Formula	Space group	Case	Method	Remark	Result	experiment
IrS2	P-3m1	-	PBE+D3(BJ)	-	DOS at the Fermi level 0.473 states/eV per atom; Fermi-surface average of v_F 4.666 10⁵ m/s	-
ordered Ta0.25Nb0.75Se2	P2/m	-	MS2	-	computed energy gap 0.00 eV	-
zinc tin trioxide	R3c	biaxial ε_∥ = -2.4%, (0001) plane	PBE	-	strain along the (0001) plane normal 2.275 %	-
O6 Pb1 Ru1 Sr2	I4/m	-	PBE	-	magnetic moment 0.24 μB per atom	-
Al1 Br4 Rb1	P21/c	-	HSE06@PBE	-	computed minimum direct band gap 3.864 eV	-
ThZr2O6	C2/m	-	r2SCAN	-	atomic volume 14.7 Å³/atom	-
Al2 Ga1 In1 O6	P-6m2	in the Sc2InGaO6 lattice	PBE	-	computed energy gap 1.20 eV	-
Al1 Ga2 N4 Sc1	P-42m	-	PET-OMat-S (machine-learned potential)	-	second-order elastic constant C44 100.2 GPa	-
ZrCrN2	P-3m1	-	SevenNet-l3i5 (machine-learned potential)	not the ground state	second-order elastic constant C44 60.97 GPa; Hill-averaged Poisson ratio 0.311; isotropic aggregate V_P 6.541 km s⁻¹; polycrystalline shear wave velocity 3.425 km s⁻¹; θ_D from the mean sound velocity 517.7 K	-
Ge2As2O5	P-3m1	-	LDA	doubtful: it includes the strain energy of another functional's geometry	E_f -0.89 eV per atom	-
C8 Si5 Zr3	P3m1	+2% strain along [0001], no Poisson relaxation	SevenNet-l3i5 (machine-learned potential)	-	strain-induced change in total energy 4.071 meV per atom; σ_uniaxial (tensile > 0) 5.027 GPa	-
O6 Pb2 Sb1 V1	Pmm2	uniaxial [010] strain of +0.5%	PBEsol	-	unit cell dimension a 4.044 Å; length of lattice vector b 8.021 Å; lattice parameter c 4.082 Å; volumetric mass density 8.567 g/cm3; mean distance to the closest neighbouring atom 2.040 Å; shortest O nearest-neighbour distance 1.765 Å	-
O3 Sn2 Zn1	-	free-standing 2D crystal	r2SCAN+rVV10	-	EA 2.91 eV	-
Ge1 Si5	P3m1	-	PBE	-	unit cell dimension a 3.898 Å; lattice parameter c 19.06 Å; volumetric mass density 2.821 g/cm3; mean distance to the closest neighbouring atom 2.373 Å; shortest Ge nearest-neighbour distance 2.399 Å; longest Ge bond length in the first coordination shell 2.423 Å	-
Li2 O7 Sr1 Ta2	I4/mmm	+2.4% (001) biaxial strain, out-of-plane dimension fixed	PBE	-	computed minimum direct band gap 2.584 eV	Li2 O7 Sr1 Ta2 (Cmcm): optical gap 3.9 eV (roughly, at an unstated temperature, by diffuse reflectance, on a powder)
Ge1 Ir3 Pt1 Si3	Pm	uniaxial [010] strain of +1.6%	PBEsol	-	longest Si bond length in the first coordination shell 2.859 Å; average transverse strain -0.528 %	-
Ca2 O6 Ru1 Ta1	P4/mmm	-	PBEsol	-	E_f -2.47 eV per atom	-
rock-salt CsF	Fm-3m	+1% biaxial strain in the (001) plane	PBE	-	strain-induced change in total energy 0.428 meV per atom; half-trace of the in-plane stress tensor (compression negative) 0.404 GPa	-
platinum ditelluride	-	free-standing 2D crystal	r2SCAN	-	EA 4.09 eV	-
Ag1 Cu7 O4	P2/m	-	PBE	-	atomic volume 14.1 Å³/atom	-
C2 Ti1 V1	Imma	-	PBEsol	doubtful: it includes the strain energy of another functional's geometry	E_f -0.70 eV per atom	-
Ge2 In2 O5	P-3m1	-	LDA	doubtful: it includes the strain energy of another functional's geometry	E_f -1.23 eV per atom	-
Al1 Ga1 In2 O6	P-6m2	-	PW91	-	computed minimum direct band gap 2.192 eV	-
half-Heusler MgCuBi	-	-	PBE	-	bulk modulus K 57 GPa	-